Computed values

FeCoRhGa [#216] / DFT-r2SCAN / ρ_calc 9.47 g/cm3 / formation energy ΔE_cp relative to the most competing phases 68 meV/atom / cohesive energy 4.82 eV atom⁻¹ / D(E_F) 0.19 per eV per atom
Ti2HO [#164] / DFT-r2SCAN / net spin moment 0.0 μB per atom
BiTaO4 [#36] / DD-r²SCANH with spin-orbit coupling / DD-r²SCANH direct–fundamental gap difference E_g,dir − E_g 0.68 eV
CaThH6 [P4/mmm] / r²SCANh / computed E_g 0.3 eV
ordered Hg0.5Cd0.5Te [#115] / DFT-PBE / ρ_calc 6.46 g/cm3 / formation energy ΔE_cp relative to the most competing phases 4 meV/atom / cohesive energy 1.75 eV atom⁻¹ / D(E_F) 0.003 per eV per atom
Cs6FeMo2O10 [#1] / r²SCAN+U / average volume per atom 27 Å3/atom
Te6BrCl2 [#12] / r²SCAN+rVV10 / average volume per atom 32 Å3/atom
LiHf2Zr3Ga3 [P63/mcm] / DFT-r2SCAN / average volume per atom 19 Å3/atom
TaNiB [Cmcm] / DFT-PBE / E_form -0.6 eV atom⁻¹
MgS2O7 [P-1] / DFT-r2SCAN / computed E_g 6.5 eV
Sc2PtSn [#31] / DFT-r2SCAN / net spin moment 0.0 μB per atom
SmOsAl4Ge2 [#166] / DFT-r2SCAN / average volume per atom 20 Å3/atom
Fe3Pt [#139] / DFT-r2SCAN / largest atom-resolved magnetic moment 3.13 μB / magnetization 2.08 T / abs(P(E_F)) 61 % / magnetic energy difference ΔE = E_other − E_FM (lowest-energy other order) 177 meV per magnetic atom [experimental value: Fe0.75Pt0.25 (Pm-3m): saturation moment per atom = 2.15 μB; Fe3Pt (Cu3Au type, Pm-3m): ordered moment = 2.7 μB (for Fe, 4.2 K, atomically ordered)]
NpPS [#11] / DFT-r2SCAN / E_form -1.6 eV atom⁻¹
MnInGaO4 [#160] / r²SCAN+U+rVV10 / ρ_calc 6.01 g/cm3 / formation energy ΔE_cp relative to the most competing phases 25 meV/atom
Na2WF8 [#97], non-spin-polarized / DFT-r2SCAN / ρ_calc 3.41 g/cm3 / cohesive energy 4.48 eV atom⁻¹